{"compound": "monoclinic Cu2SiS3", "system": "chromium at the copper position (CrCu) (site 1 of 2), doped with 8.33% chromium", "method": "r²SCAN", "computed width of the largest electronic gap close to EF [eV]": 0.785, "computed HOMO-LUMO energy gap ΔEHL [eV]": 0.785, "measured": "undoped Cu2SiS3 (Cc): band gap = 2.56 eV (powder)"}
{"compound": "Ta2Mo3CrC6", "space_group": "P3m1", "system": "boron at the carbon position (BC) (site 1 of 6), 1 in every 24 substituted", "method": "GGA-PBEsol", "density of states N(E) averaged over approximately EF ± 0.4 eV [states/eV per atom]": 0.473}
{"compound": "Hf4Cr2CN5", "space_group": "P-3m1", "system": "neutral vacancy on the nitrogen sublattice (VN) (next to 6 Cr), supercell size: 48 atoms", "method": "GGA-PBEsol", "average outward relaxation of the first-neighbor shell around the defect [Å]": 0.068, "largest host-atom relaxation distance [Å]": 0.073}
{"compound": "La2ZnGa2", "space_group": "C2/m", "system": "neutral Ga interstitial, 30-atom cell", "method": "GGA-PBEsol", "density of states N(E) averaged over approximately EF ± 0.4 eV [states/eV per atom]": 0.657}